DFT results

Co4NbPt (space group F-43m, #216) (+3% biaxial (001) strain at constant perpendicular cell length) was studied in r²SCAN, where its theoretical Eg equals 0.00 eV.
Within WC, C6HfSi2Ti3 (space group P3m1, #156) is found to have a theoretical Eg of 0.70 eV.
Within r2SCAN+D3(BJ), AlS2 (space group P-1, #2) (in the unit cell of GaS2) is found to have a theoretical Eg of 1.91 eV.
PtRh6 (space group C2/m, #12) (+1.6% [010] uniaxial strain, lateral dimensions fixed) was studied in GGA-PBEsol, where its theoretical Eg equals 0.00 eV.
Within revTPSS, Fe12NiPd3 (space group Pm-3m, #221) is found to have a theoretical Eg of 0.00 eV.
Br6PbPd (space group R-3m, #166) was studied in HSE06, where its theoretical Eg equals 0.80 eV.
tetragonal BiOBr (space group P4/nmm) (-3% biaxial strain in the (001) plane) was studied in evGW0@r2SCAN, where its theoretical Eg equals 3.87 eV. When unstrained BiOBr (P4/nmm) is measured, the band gap is 2.92 eV (experimental value quoted from Springer Materials).
As2K2LiRb3 (space group R-3m, #166) (in the unit cell of Rb3K2LiSb2) was studied in HSE06, where its theoretical Eg equals 0.63 eV.
Within HSE06, InAlAsSb (space group P21/m) is found to have a theoretical Eg of 0.00 eV.
Within r2SCAN+D3(BJ), AsFS3 (space group Pc, #7) is found to have a theoretical Eg of 1.55 eV.
Within GGA-PBEsol, Ca2S2Se2Ti (space group I4/mmm, #139) (in the unit cell of Ca2HfS2Se2) is found to have a theoretical Eg of 0.00 eV.
Within HSE06, ScIn2Ga2N5 (space group R3m) is found to have a theoretical Eg of 1.62 eV.
Be3STe3Zn (space group Ima2, #46) was studied in PBEsol+D3(BJ), where its theoretical Eg equals 1.49 eV.
TiMo3S4Se4 (space group P3m1) was studied in HISS, where its theoretical Eg equals 0.57 eV.
Within LAK, ZrW2AlC2 (space group P63/mmc) (on the lattice of TiW2AlC2) is found to have a theoretical Eg of 0.00 eV.
MgPdGa (space group I4mm) was studied in HSE06, where its theoretical Eg equals 0.00 eV.
SZr (space group P4/nmm, #129) (uniaxially strained by +1% along [100]) was studied in r²SCAN, where its theoretical Eg equals 0.00 eV. In experiments on unstrained SZr (NaCl type, Fm-3m), the band gap is 0 eV (a metal, no gap).
Within PBEsol+DMFT, As2Cr3O2Pb2 (space group I-4m2, #119) ((001) plane strained biaxially by -2%) is found to have a theoretical Eg of 0.00 eV.
Al2Pd (space group Fm-3m, #225) was studied in HISS+SOC, where its theoretical Eg equals 0.00 eV.
Within LDA, CuIr7 (space group Fm-3m, #225) is found to have a theoretical Eg of 0.00 eV.
Within GGA-PBEsol, Br4Cl2Cs2Rh (space group I4/mmm, #139) is found to have a theoretical Eg of 0.00 eV.
tellurite (O2Te) (at a pressure of 8 GPa) was studied in HSE06+D3, where its theoretical Eg equals 3.26 eV. Experimentally, O2Te (Pbca) at ambient pressure has an optical gap of 3.7 eV (optical absorption).
Al2As5B2Ga (space group R3m, #160) was studied in GGA-PBEsol, where its theoretical Eg equals 0.19 eV.
Within HSE06, Cs2GeMg (space group Cmcm, #63) is found to have a theoretical Eg of 0.47 eV.